Simulation summary

1. ScSb2Se2S2Br (C2/m, no. 12), +2% uniaxial strain parallel to [010]: HSE06+D3(BJ) calculated bandgap 1.8 eV
2. Sc2BiSbO8 (Cmmm, no. 65): DFT-LDA calculated bandgap 0.8 eV
3. ZnPbBi2 (I-42d, no. 122): HISS calculated bandgap 0.0 eV
4. SrRu2O6 (P-31m, no. 162), -4.5% biaxial strain parallel to (0001): PBE0 (remark: doubtful) calculated bandgap 1.0 eV; vs experimental value: unstrained SrRu2O6 (P-31m): band gap 0.4 eV (single crystal, 10 K, Ru L3 RIXS)
5. MnGaSi (I4/mmm, no. 139): HSE calculated bandgap 0.0 eV
6. Sr2RuAlO6 (Fm-3m, no. 225): PBEsol+DMFT (remark: not the ground state) calculated bandgap 0.7 eV
7. NaLa2TlTe4 (P2/m, no. 10): evGW@r²SCAN calculated bandgap 2.0 eV
8. Al5P4Sb (I-4), -4.5% biaxial strain in the (001) plane, other dimensions held: HSE calculated bandgap 1.7 eV
9. BaAuInGa2 (Imm2): HSE calculated bandgap 0.0 eV
10. AgTlTe (P4/nmm, no. 129): HSE calculated bandgap 1.0 eV
11. Sb4Se4BrCl3 (P3m1, no. 156), -3.6% uniaxial strain parallel to [1-100]: r²SCAN+D4 calculated bandgap 1.2 eV
12. LiBaSb (P-6m2): GW (G0W0@PBE) calculated bandgap 1.1 eV
13. LaIr2Al2 (I4/mmm, no. 139): HSE calculated bandgap 0.0 eV
14. MgCdHg2S4 (Cm, no. 8): optB88-vdW calculated bandgap 0.5 eV
15. Ca2CdTeO6 (Fm-3m): HSE calculated bandgap 3.5 eV; vs experimental value: Ca2CdTeO6 (P21/c): band gap 3.9 eV (powder, diffuse reflectance)
16. NaIrS2 (R-3m, no. 166): HSE calculated bandgap 1.4 eV
17. Mg2Zn2S3Te (Amm2), at 4 GPa: r²SCAN calculated bandgap 1.6 eV
18. K2Mg2Si2O7 (P-31m, no. 162), under 1.5 GPa pressure: SCAN0 calculated bandgap 8.3 eV
19. Y2IrNi3 (R-3m), on the lattice of Sc2IrNi3: optB88-vdW calculated bandgap 0.0 eV
20. TiCoSi (P6_3mc, no. 186): GGA-PBEsol calculated bandgap 0.0 eV
21. Pb3MgS2Se2 (R-3m), on the lattice of Pb3CdS2Se2: DFT-LDA calculated bandgap 0.2 eV
22. Mg2GeSiAs4 (I-42m, no. 121): GGA-PBEsol calculated bandgap 0.0 eV
23. Hg8S6SeTe (R3m, no. 160): HSE calculated bandgap 0.0 eV
24. Rb2Cd2F4BrCl (I4mm, no. 107), under 2 GPa pressure: HSE calculated bandgap 4.4 eV
25. GeTi3C3Sn (Amm2, no. 38): GGA-PBEsol calculated bandgap 0.0 eV
26. Mo3SnS6Se2 (P3m1, no. 156): HISS+SOC (remark: doubtful) calculated bandgap 0.3 eV
27. Ga2Sb (P63/mmc), -1.2% uniaxial strain along [0001]: r²SCAN calculated bandgap 0.0 eV
28. RbBaBi (P63/mmc): GGA-PBEsol calculated bandgap 0.0 eV
29. In2AlGaP2Sb2 (Pm, no. 6): HSE calculated bandgap 0.7 eV
30. Mg2Sc2Ag3 (R-3m, no. 166), same cell size and shape as Mg2Sc2Pt3: OFR2 calculated bandgap 0.0 eV
31. RbTaO3 (R-3): DD-RSH-CAM calculated bandgap 7.9 eV
32. Cd5Se4Te (R3m, no. 160): r²SCAN+SOC calculated bandgap 0.2 eV; vs experimental value: CdSe0.8Te0.2 (alloy, P63mc): band gap 1.56 eV (film, optical absorption)